Simulation summary

With PET-OMat-S (machine-learned potential), we obtain for AlCu2Ti [No. 225] (+3% strain along [110], no Poisson relaxation) a lowest zone-centre optic mode frequency (negative when imaginary) of 123.1 cm-1.

Calculations on AlB2 [P6/mmm] (+2.4% uniaxial strain along [11-20]) with DFT-LDA yield a lowest zone-centre optic mode frequency (negative when imaginary) of 272.7 cm-1.

With r²SCAN, we obtain for Mg2Se2Te3Zn3 [No. 160] a lowest zone-centre optic mode frequency (negative when imaginary) of 29.34 cm-1, a directionally averaged lattice thermal conductivity κ_L at room temperature of 7.481 W/m-K, a κ_L perpendicular to c at room temperature of 8.576 W/m-K and a directionally averaged lattice thermal conductivity at room temperature without isotope scattering of 7.782 W/m-K.

Calculations on hcp Ir [No. 194] with vdW-DF3-opt1 yield a lowest zone-centre optic mode frequency (negative when imaginary) of 124.4 cm-1.

Calculations on Sn2Si7C [R3m] (+1.5% biaxial strain in the (0001) plane) with MACE-MPA-0 (machine-learned potential) yield a lowest zone-centre optic mode frequency (negative when imaginary) of 47.28 cm-1.

With GGA-PBEsol, we obtain for Al2SiTe [I-42d] a lowest zone-centre optic mode frequency (negative when imaginary) of 69.34 cm-1, a directionally averaged lattice thermal conductivity κ_L at room temperature of 13.36 W/m-K, a κ_L perpendicular to c at room temperature of 13.60 W/m-K, a lattice thermal conductivity parallel to c (300 K) of 12.88 W/m-K and a directionally averaged lattice thermal conductivity at room temperature without isotope scattering of 13.86 W/m-K.

Calculations on MoRh3Al2 [P4/mmm] with SevenNet-l3i5 (machine-learned potential) yield a lowest zone-centre optic mode frequency (negative when imaginary) of 87.62 cm-1.

With HSE, we obtain for Al2AsGa2P3 [No. 156] (with the lattice vectors of Ga2Al2P3Sb) a lowest zone-centre optic mode frequency (negative when imaginary) of 61.65 cm-1.

With GGA-PBEsol, we obtain for KLuO2 [No. 166] a lowest zone-centre optic mode frequency (negative when imaginary) of -105.0 cm-1.

Calculations on Ba2O6SbY [No. 225] (with the lattice vectors of Ba2ScSbO6) with GGA-PBEsol yield a lowest zone-centre optic mode frequency (negative when imaginary) of -88.47 cm-1.

Calculations on rhombohedral BN (3 GPa) with GFN1-xTB (tight binding) yield a lowest zone-centre optic mode frequency (negative when imaginary) of 618.7 cm-1.

With GGA-PBEsol, we obtain for BCIn2Ni4Rh2 [No. 139] a lowest zone-centre optic mode frequency (negative when imaginary) of 21.64 cm-1.

Calculations on α-PbO2-type GeO2 [No. 60] ([010]–[100] shear strain: +3%) with GGA-PBEsol yield a lowest zone-centre optic mode frequency (negative when imaginary) of 187.3 cm-1, an average ε_∞ of 4.594 and a zero-frequency electronic refractive index (directional average) of 2.143. Experiment gives unstrained GeO2 (P42/mnm) an electronic permittivity of 4.1 (in the basal plane). Experiment gives unstrained GeO2 (amorphous) a refractive index of 1.607 (at 589 nm).

With vdW-DF3-opt1, we obtain for wurtzite InN ([1-100]–[0001] shear strain: +3%) a lowest zone-centre optic mode frequency (negative when imaginary) of 82.53 cm-1.

Calculations on FeMnNb4Ta4 [No. 65] (+2.4% strain along [010], no Poisson relaxation) with GGA-PBEsol yield a lowest zone-centre optic mode frequency (negative when imaginary) of 74.62 cm-1.

With MACE-MPA-0 (machine-learned potential), we obtain for AlBa2InO5 [No. 74] a lowest zone-centre optic mode frequency (negative when imaginary) of 73.12 cm-1.